Calculated properties

Calculations on the (110) surface of Pd4NiIn5 (P4/mmm) (9.0 Å film) with DFT-HSE06 yield a calculated energy band gap of 0.00 eV. With DFT-PBEsol, we obtain for a (110)-cut slab of Ti$_{3}$WRu$_{2}$ (thickness ≈ 9 Å, Ir substituted for the outermost Ru) a mean NN distance of 2.604 Å, a geometric thickness (center to center of the outermost atoms) of 6.615 Å and a nearest-neighbor distance between a substituted site and the rest of the film of 2.527 Å. Calculations on the (0001) facet of rhombohedral Fe$_{3}$Ni (R$\bar{3}$m, no. 166) (5.7 Å slab) with DFT-PBEsol yield an average DOS within approximately ±0.2 eV of the Fermi level of 1.011 states/eV per atom, a DOS spin polarization near E$_{F}$ of -52.15 % and a highest spin magnetic moment among all atomic sites of 2.936 μ_B. With DFT-r2SCAN, we obtain for a neutral Re vacancy in Rb2ReCl6 (Fm-3m) (36-atom cell) (remark: not the ground state) an average outward relaxation of the first-neighbor shell around the defect of 0.369 Å and a largest displacement of a host atom of 0.369 Å. In the lab, Ga2AlN3 (alloy, P63mc) shows a band gap of 4.09 eV (film, photoluminescence peak). Calculations on Sn substituting for Ga (site 1 of 2) in Ga2AlN3 (P31m) (1 in 12) with SCAN+rVV10 yield a calculated maximum bandgap in the neighbourhood of the Fermi energy of 2.500 eV and a calculated HOMO-LUMO gap of 0.000 eV. With DFT-PBEsol, we obtain for Ir substituting for Pt in fluorite-type PtSn2 (Fm-3m) (1 in 8) (remark: doubtful) an average DOS within approximately ±0.4 eV of the Fermi level of 0.320 states/eV per atom. Calculations on trigonal K$_{2}$RhF$_{6}$ (P$\bar{3}$m1, no. 164) with OFR2 yield a net spin moment of 0.11 Bohr magnetons per atom. With HSEsol, we obtain for rhombohedral MgCrO$_{3}$ (R$\bar{3}$, no. 148) a highest spin magnetic moment among all atomic sites of 1.968 μ_B. Calculations on a neutral silver antisite on the palladium site (Ag$_{Pd}$) (site 1 of 3) in rhombohedral Pd$_{3}$AgSe$_{6}$ (R3, no. 146) (40-atom supercell) with DFT-r2SCAN (remark: doubtful) yield an average DOS within approximately ±0.4 eV of the Fermi level of 0.447 states/eV per atom. Calculations on cubic Zn$_{5}$NiSe$_{8}$ (F$\bar{4}$3m, no. 216) with DFT-r2SCAN yield a calculated energy band gap of 0.00 eV. With DFT (LDA), we obtain for monoclinic Pb$_{3}$Zn$_{2}$S$_{5}$ (C2/m, no. 12) a calculated maximum bandgap in the neighbourhood of the Fermi energy of 0.427 eV and a calculated HOMO-LUMO gap of 0.427 eV. Calculations on the (100) facet of orthorhombic BaEu$_{2}$NiO$_{5}$ (Immm, no. 71) (7.5 Å slab) with DFT-r2SCAN yield a surface formation energy of 1.22 J/m2. Calculations on cadmium replacing aluminum (Cd$_{Al}$) (4-fold site) in orthorhombic LaAl (Cmcm, no. 63) (6.25% Cd doping) with r2SCAN+SOC yield an average DOS within approximately ±0.4 eV of the Fermi level of 0.611 states/eV per atom. Calculations on cadmium replacing gallium (Cd$_{Ga}$) (next to 3 As and 1 P) in orthorhombic Ga$_{3}$AlPAs$_{3}$ (Pmm2, no. 25) (substitution level 1/12) with DFT (LDA) (remark: doubtful: it includes the strain energy of another functional's geometry) yield an energy of substitution of 1.19 eV. With DFT-HSE06, we obtain for indium replacing gallium (In$_{Ga}$) in tetragonal SrAu$_{2}$ZnGa (I$\bar{4}$m2, no. 119) (substitution level 1/5) an average DOS within approximately ±0.4 eV of the Fermi level of 0.410 states/eV per atom. With DFT-r2SCAN, we obtain for the (10$\bar{1}$0) facet of hexagonal Mg$_{2}$Cu$_{3}$P (P6$_{3}$/mmc, no. 194) (4.3 Å slab) a mean NN distance of 2.513 Å, a film thickness measured between the outermost atomic centers of 2.942 Å and a shortest interatomic distance d$_{min}$ of 2.379 Å.